| crystal | symmetry | system | theory | result | experiment |
|---|---|---|---|---|---|
| ordered Ga<sub>0.5</sub>Al<sub>0.5</sub>As<sub>0.5</sub>Sb<sub>0.5</sub> | Pmm2 | P = 4.5 GPa | hybrid DFT (HSE06) | calculated smallest direct gap 1.134 eV | - |
| NaBrF2 | P63/mmc | at 16 GPa | DD-RSH-CAM | calculated smallest direct gap 4.492 eV | - |
| InScGaB2N5 | Cm | - | r2SCAN+D3(BJ) | calculated smallest direct gap 1.900 eV | - |
| PbZn<sub>3</sub>S<sub>4</sub> | P-43m | - | WC | calculated smallest direct gap 1.780 eV | - |
| CsCaCO<sub>3</sub>F | P-6m2 | - | DFT (PBEsol) | calculated smallest direct gap 4.482 eV | - |
| wurtzite cadmium telluride | P6<sub>3</sub>mc | biaxially strained by +3% in the (11-20) plane | DFT (LDA) | calculated smallest direct gap 0.302 eV | CdTe (P63mc): band gap 1.47 eV (film, UV-Vis absorption) |
| MgTa2S6 | C2/m | - | hybrid DFT (HSE06) | calculated smallest direct gap 2.361 eV | - |
| InAlTe<sub>3</sub> | P2<sub>1</sub>/m | - | hybrid DFT (HSE06) | calculated smallest direct gap 1.323 eV; hole mass (harmonic mean over directions) 0.565 m_e | - |
| Ga<sub>2</sub>Al<sub>2</sub>N<sub>3</sub>As | Cmm2 | - | hybrid DFT (HSE06) | calculated smallest direct gap 0.350 eV | - |
| In<sub>2</sub>Al<sub>5</sub>As<sub>7</sub> | R3m | keeping the In<sub>2</sub>Al<sub>5</sub>P<sub>7</sub> lattice | hybrid DFT (HSE06) | calculated smallest direct gap 2.389 eV | - |
| SrClI | Pnma | - | GW (G₀W₀@r2SCAN) | calculated smallest direct gap 5.818 eV | - |
| ordered Sn<sub>0.75</sub>Ge<sub>0.25</sub>O<sub>2</sub> | P-4m2 | biaxially strained by -1% in the (110) plane | DD-PBE0 | calculated smallest direct gap 4.385 eV | - |